Computed values

GeSi3 (R3m), neutral Si vacancy (site 3 of 6), 32-atom cell
functional: GGA-PBEsol
remark: doubtful: the cell, or its vacuum, may be too small for this result
mean outward relaxation of the nearest neighbours around the defect: 0.184 Å
max. displacement of host atoms: 0.846 Å

6H-SiC (P6<sub>3</sub>mc, #186), N on the C site (site 3 of 3), site fraction 1/24
functional: HSE06
remark: doubtful
total spin magnetic moment of the cell: 0.500 μ_B
maximum atom-resolved spin moment: 0.007 μ_B

Mg<sub>2</sub>ZnCl<sub>6</sub> (C2/m, #12)
functional: PBE+D3
electron band mass: 0.52 m_0

ordered CuS<sub>0.5</sub>Se<sub>0.5</sub> (P3m1, #156), Sb on the Se site (site 2 of 3), 11.1% Sb substitution
functional: GGA-PBEsol
density of electronic states g(E) within roughly 0.4 eV on either side of the Fermi level: 0.334 states/eV per atom

MgS (P63mc), (10-10) surface, 10.3 Å film
functional: GGA-PBEsol
E<sub>vac</sub> − E<sub>CBM</sub>: 3.3 eV

AgAlO2 (P63/mmc), neutral H interstitial, 32-atom cell
functional: GGA-PBEsol
remark: doubtful
total spin magnetic moment of the cell: 0.116 μ_B
maximum atom-resolved spin moment: 0.017 μ_B

wurtzite InN
functional: r2SCAN+D3(BJ)-ATM
average volume per atom: 15 A^3/atom
expt.: volume 15.39 Å³/atom (diffraction)

Si<sub>5</sub>CGe<sub>4</sub> (11-20) (R3m, #160), d<sub>slab</sub> = 3.8 Å
functional: GGA-PBEsol
ionization potential (IP): 5.1 eV

Ti<sub>4</sub>AgCu (110) (P4/mmm, #123), d<sub>slab</sub> = 8.2 Å
functional: MACE-MPA-0 (machine-learned potential)
γ<sub>surf</sub>: 1.6 J/m²

Cs2PdI6 (Fm-3m, No. 225)
functional: HSE03
calculated gap between the highest occupied and lowest unoccupied levels: 0.193 eV

wurtzite CdTe (P63mc), Mn substituting for Cd, under +1.6% of biaxial strain in the (0001) plane, 12.5% Mn
functional: GGA-PBEsol
calculated largest gap near E<sub>F</sub>: 0.549 eV
calculated gap between the highest occupied and lowest unoccupied levels: 0.549 eV
expt.: CdTe (P63mc): band gap 1.47 eV (film, UV-Vis absorption)

NbC (F-43m), (110) surface, 6.8 Å film
functional: PW91
WF: 4.0 eV
expt.: NbC (Fm-3m): work function 3.8 eV